Calculated properties

PBEsol run on MgCdSTe in P3m1, +1% strain along [0001], no Poisson relaxation finished: calculated minimum vertical band gap = 0.518 eV
MACE-MPA-0 (machine-learned potential) run on cadmium cobalt phosphide (CdCo2P2) in I4/mmm (remark: without LO-TO splitting) finished: ω_max(Γ) = 397 cm⁻¹
PET-MAD-S 1.6+D3(BJ) (machine-learned potential) run on Bi4S3SeTe2 in R3m finished: cell volume per atom = 29.2 Å^3/atom
PBEsol+D3(BJ) run on zinc gallium selenide (ZnGa2Se4) in P-42m finished: formation enthalpy = -0.58 eV per atom
PBEsol run on Ag2Al intermetallic in P21/m (remark: without LO-TO splitting) finished: ω_max(Γ) = 269 cm⁻¹
r2SCAN run on strontium calcium gold nitride (SrCa2AuN) in P4/mmm finished: DOS near EF (about ±0.2 eV) = 0.508 states/eV per atom, Drude plasma energy ħω_p averaged over directions = 3.330 eV, basal-plane Drude plasma energy ħω_p = 3.293 eV, Drude plasma energy ħω_p along the c axis = 3.403 eV, ρ0λ averaged over transport directions = 22.88 10⁻¹⁶ Ω m², basal-plane ρλ = 23.53 10⁻¹⁶ Ω m²
r2SCAN run on ZnAl2Se3Te in P1 finished: cell volume per atom = 25.9 Å^3/atom
MACE-MPA-0 (machine-learned potential) run on LaAu2ZnSn in F222 finished: highest Gamma-point phonon wavenumber of the calculated cell = 164.5 cm⁻¹
HSE06 run on ZrTiNi intermetallic in P4/nmm finished: cell volume per atom = 16.4 Å^3/atom
r2SCAN run on Ba2Zn intermetallic in C2/m finished: calculated VBM–CBM gap = 0.00 eV
DD-RSH-CAM run on CaSnO3 in R-3, +2% biaxial strain in the (0001) plane finished: calculated VBM–CBM gap = 5.99 eV; vs observed: unstrained CaSnO3 (R-3): band gap 4.4 eV (powder, optical absorption)
r2SCAN run on Na2GeN2 in I4/mmm, +1.5% biaxial strain parallel to (100) finished: E(ε) − E(0) = 2.795 meV atom⁻¹, avg. in-plane stress (+ = tension) = 1.778 GPa